Task: estimate the DFT (PBEsol) result for Mn$_2$SeTe (P3m1, No. 156) (in the Cd$_2$SeTe lattice).
Answer: B$_0$ 28 GPa

In experiments on C10H5ClO3 (P-1) at ambient pressure, the volume is 10.95 Å³/atom (100 K, diffraction).
Q: What does r²SCAN+D3(BJ) give for C$_{10}$H$_5$ClO$_3$ (P$\bar{1}$, No. 2) (pressure: 4 GPa)?
A: The cell volume per atom is 9 Å³ per atom.